First-principles data

1. Ga<sub>2</sub>Se<sub>3</sub> (I4<sub>1</sub>md): DFT (r2SCAN) mean electronic relative permittivity 5.470, long-wavelength refractive index (mean over directions) 2.339, birefringence (extraordinary less ordinary index) -0.069; vs experimental value: Ga2Se3 (F-43m): refractive index = 2.7 (Wemple-DiDomenico fit to the index from reflectance below the gap); Ga2Se3 (phase not stated): electronic permittivity = 8.9